Simulation summary

r2SCAN meta-GGA run on Mg4YCu2 [R-3m, #166] finished: density of states within about 0.4 eV of the Fermi level = 0.352 states/eV per atom
MS1 run on HfCoGe [Pnma], (001) surface, 14.2 Å film (remark: doubtful: it includes the strain energy of another functional's geometry) finished: surface energy = 2.69 J/m²
r2SCAN meta-GGA run on TlInAl2Po4 [I422] (remark: doubtful: the cell and its end members may not have kept one structure) finished: energy of mixing from TlAlPo2 and InAlPo2 in the I4/mcm structure = 0.940 meV/atom
r2SCAN meta-GGA run on PdTi2Ge2(100) slab [P4/mbm, #127], 6.4 Å slab finished: mean distance to the nearest neighbour = 2.539 Å, distance between the film's outermost nuclei = 5.363 Å, shortest distance between two atoms = 2.458 Å
DFT (PBEsol) run on Hf2Sb(001) slab [I4/mmm, #139], 18.9 Å slab finished: density of states within about 0.2 eV of the Fermi level = 1.099 states/eV per atom
HISS run on HfGeO4(100) slab [P-42_1m, #113], 4.6 Å slab finished: ionization potential = 9.61 eV
HSEsol run on Sr2InTaO6 [C2/m, #12] finished: calculated widest gap near the Fermi level = 5.607 eV, calculated gap between filled and empty levels = 5.607 eV [observed: Sr2InTaO6 (P21/c): band gap 3.84 eV (powder, diffuse reflectance)]
r2SCAN+SOC run on SrCaZnAs2 [Cmc2_1, #36], Si_As (6-fold site), on 1 of 12 sublattice sites finished: calculated widest gap near the Fermi level = 0.837 eV, calculated gap between filled and empty levels = 0.000 eV
r2SCAN+SOC run on Pt3Sn2 [Cmcm], In substituting for Sn (7-fold site), 1 in 12 (remark: doubtful: it includes the strain energy of another functional's geometry) finished: substitution energy = 0.12 eV
DFT (PBEsol) run on Sc4N2O3 [C2/m, #12] finished: volume = 12.2 Å³ per atom
r2SCAN meta-GGA run on Ti2MnFePt2Ga2 [P-4m2, #115], Ir_Pt (site 2 of 2), on 1 of 8 sublattice sites finished: substitution energy = -0.19 eV
HISS run on HfZrSn [P-62m], (10-10) surface, 20.0 Å film finished: density of states within about 0.2 eV of the Fermi level = 0.444 states/eV per atom
HSE06 hybrid DFT run on Ga2AlB2P5 [Cm, #8] finished: volume = 16.5 Å³ per atom
r2SCAN meta-GGA run on TiNb2Ru6Al3 [I4/mmm, #139], Ru_Nb^{0}, supercell size: 24 atoms, reference: pure elements finished: defect formation energy = 2.41 eV
r2SCAN+D3(BJ) run on Pt4S4Se3Te [Pm, #6], Cl_S (site 3 of 4), on 1 of 8 sublattice sites finished: substitution energy = 0.42 eV
MACE-MPA-0 (machine-learned potential) run on BaAg4Zn [P-6m2] finished: volume = 23.2 Å³ per atom
DFT (PBEsol) run on In2SSe2 [I4_1md, #109], Ti_In, on 1 of 12 sublattice sites finished: net spin moment of the cell = 0.928 μB, largest spin moment on one atom = 0.497 μB
DFT (PBEsol) run on Zr2Pt2AlBi(110) slab [I-42d, #122], 6.7 Å slab finished: surface energy = 1.76 J/m²
MS0 run on Mg25Sn2Te27 [R3m, #160], two widely spaced dopants (remark: doubtful: it includes the strain energy of another functional's geometry) finished: interaction energy of the pair (negative for attraction) = -0.050 eV
DFT (PBEsol) run on Zr2CoNi [P21/m], (010) surface, 6.0 Å film finished: calculated band gap = 0.00 eV
DFT (PBEsol) run on MnFe [P-6m2], (11-20) surface, 6.1 Å film (remark: doubtful) finished: surface energy = 3.53 J/m²
r2SCAN meta-GGA run on La2ScGe2 [P4/mbm], (100) surface, 14.9 Å film finished: mean distance to the nearest neighbour = 2.883 Å, distance between the film's outermost nuclei = 14.02 Å, shortest distance between two atoms = 2.576 Å
DFT (PBEsol) run on ZrAs [Fm-3m, #225] finished: volume = 19.7 Å³ per atom [observed: ZrAs (P63/mmc): volume 20.16 Å³/atom (diffraction)]
PET-OMat-S (machine-learned potential) run on MgSc5Cu3Ni3 [Imm2, #44] finished: volume = 16.2 Å³ per atom
HSE06 hybrid DFT run on Mn2Ga2Si(10-10) slab [P-3m1, #164], 10.4 Å slab (remark: doubtful: it includes the strain energy of another functional's geometry) finished: surface energy = 0.89 J/m²
vdW-DF3-opt1 run on ZrTi2Se6 [C2/m, #12] finished: density of states within about 0.2 eV of the Fermi level = 0.222 states/eV per atom
LDA (VWN) run on Mg2Ag3PdZn2 [Fmmm, #69] (remark: doubtful: it includes the strain energy of another functional's geometry) finished: energy of mixing from MgAg2Zn and MgPd2Zn in the P4/mmm structure = 13.64 meV/atom
r2SCAN meta-GGA run on Al3Ga3N5P [P1, #1] finished: hole mass (harmonic mean over directions) = 0.833 m_e, median energy of the optical transitions = 7.278 eV, energy of mixing from Al6N5P and Ga6N5P in the R3 structure = -7.003 meV/atom
r2SCAN meta-GGA run on ZnTe [P6422], As substituting for Zn, 1 in 12 finished: net spin moment of the cell = 1 μB, largest spin moment on one atom = 0.417 μB
SCAN+rVV10 run on Ba2MgAu [P4/mmm] (remark: doubtful: it includes the strain energy of another functional's geometry) finished: energy of formation = -0.44 eV per atom
r2SCAN+D3(BJ) run on Au3Cu2 [Fmmm, #69] finished: volume = 14.9 Å³ per atom
HSE06 hybrid DFT run on Cd3Zn2S3Se2 [Imm2], (100) surface, 8.1 Å film finished: calculated smallest direct gap = 2.503 eV